DFT results

[PET-OMAD-S (machine-learned potential)] MgAsP (No. 33): mean atomic volume = 25.0 Å³ per atom
[r2SCAN+rVV10] AgNaTa2O6 (No. 38): mean atomic volume = 12.3 Å³ per atom
[SevenNet-l3i5 (machine-learned potential)] CsCl-type RhGa: C11 = 176.7 GPa, C12 = 177.7 GPa, C44 = 38.08 GPa
[HISS] Ni3Zn2PtCu9 (No. 8): DOS within ~0.4 eV of EF = 0.313 states/eV per atom
[rVV10] CFC-13 (No. 36), at a pressure of 3 GPa: mean atomic volume = 13.1 Å³ per atom
[ωB97X] RbNa2Au3BiP (No. 160): calculated band gap Eg = 4.57 eV
[rev-vdW-DF2] GeSbTe3 (No. 11), shear strain of +2.25% between the [010] and [100] directions (remark: doubtful): DOS within ~0.2 eV of EF = 0.587 states/eV per atom
[GGA-PBEsol] Ni5Si (No. 59), AFM, alternating (100) planes: DOS within ~0.4 eV of EF = 1.252 states/eV per atom, highest spin magnetic moment among all atomic sites = 0.000 μ_B, energy with respect to the ferromagnetically initialized state = 0.10 meV per Ni atom
[MACE-MPA-0 (machine-learned potential)] AuCo2InSn4 (No. 164): C44 = 34.75 GPa, νH = 0.301, polycrystalline longitudinal elastic wave velocity vl = 3.808 km/s, vt (polycrystal) = 2.030 km/s, Debye temperature from elastic wave velocities = 245.2 K
[GGA-PBEsol] tin monosulfide (No. 11), (001) in-plane biaxial strain of +2%, no out-of-plane cell relaxation: calculated Eg (direct) = 0.809 eV [measured: unstrained SnS (orthorhombic layered, Pnma): smallest direct gap = 1.33 eV (single crystal, 300 K, spectroscopic ellipsometry)]
[LDA] Sb4S2TeSeCl4 (No. 8): harmonic mean of the directional hole effective masses = 1.346 m_e
[OFR2] TiRhPdGa (No. 216): DOS within ~0.2 eV of EF = 0.813 states/eV per atom, Fermi-surface average of vF = 2.841 10⁵ m/s